Calculated properties

We ran r2SCAN on a (10-1)-oriented ZnBaF₄ surface [P2₁/c] and found that its specific surface energy is 0.41 J/m^2.
We ran HSE06+D3 on RbLiHgTe2 [Pnma] and found that its mean atomic volume is 29.7 Å³ per atom.
We ran HSE06+D3 on GaAs and found that its calculated minimum vertical gap between the valence and conduction bands is 1.61 eV, its calculated E_gap with SO coupling is 1.49 eV, its crystallographic density Dx is 5.44 g/cm3 and its ΔE vs. competing phases is -423 meV atom⁻¹. Measurements on it find a band gap of 1.42 eV (298 K, direct), a band gap of 1.42 eV (zincblende, 300 K, spectroscopic ellipsometry) and a density of 5.32 g/cm³ (cubic, 298 K).
When La₂CaSi₂S₂ [R-3m] is calculated with r2SCAN, the modulus of elasticity in shear is 40 GPa and the Young's modulus is 101 GPa.
When Sn₂SiS₄ [Pnma] is calculated with r2SCAN, the formation enthalpy is -0.57 eV per atom.
We ran r2SCAN+D4 on SbOF [P2₁2₁2₁] and found that its formation enthalpy is -1.90 eV per atom.
We ran HSE06 on LaB3O6 [C2/c] (temperature: 300) and found that its maximum directional lattice thermal conductivity κ_lat at T = 300 K (BTE with HSE06 force constants) is 9.13 W m⁻¹ K⁻¹, its mean lattice contribution to the thermal conductivity at 300 K with all elements monoisotopic (Boltzmann equation, HSE06) is 4.98 W m⁻¹ K⁻¹, its 4ph share of the total scattering rate of heat-carrying phonons at 300 K (HSE06 phonon BTE) is 14.3 %, its thermal-conductivity-weighted median phonon mean free path at 300 K from HSE06 BTE calculations is 7.0 nm, its 300 K lattice thermal conductivity (LTC) along a from the Peierls–Boltzmann equation using HSE06 is 6.09 W m⁻¹ K⁻¹ and its HSE06 phonon thermal conductivity in the b direction at 300 K from Boltzmann transport theory is 2.78 W m⁻¹ K⁻¹.
We ran r2SCAN+rVV10 on Cd₁₇Ge₂Te₁₇ [Pmm2] and found that its formation enthalpy is -0.45 eV per atom.
When ordered W₀.₁₂₅Mo₀.₈₇₅O₃ [P1] is calculated with r2SCAN+U, the formation enthalpy is -1.94 eV per atom.
When CoPtO3 [R-3] is calculated with r2SCAN, the formation enthalpy is -0.83 eV per atom.
When ZnCs₂SF₂ [Pnma] is calculated with DD-r2SCANH with spin-orbit coupling, the calculated bandgap is 5.77 eV.
We ran AMSET without the carriers' screening of phonons (r2SCAN's bands fitted to HSE06's, with spin-orbit coupling) on rhombohedral WLaN₃ (temperature: 600, bands: hse06, carriers: holes, doping: 19) and found that its hole mobility at 600 K (AMSET) is 6 cm²/Vs, its second-best-axis μp at 600 K computed with AMSET is 6 cm²/Vs, its fraction of hole scattering due to polar phonons in the pure crystal at 600 K is 74 %, its intrinsic hole–polar-phonon scattering rate at 600 K is 159.8 per ps, its AMSET-calculated mobility at 600 K for a hole concentration of 10¹⁹ cm⁻³ is 6 cm²/Vs and its AMSET electrical conductivity at 600 K for a hole concentration of 10¹⁹ cm⁻³ is 10 S/cm.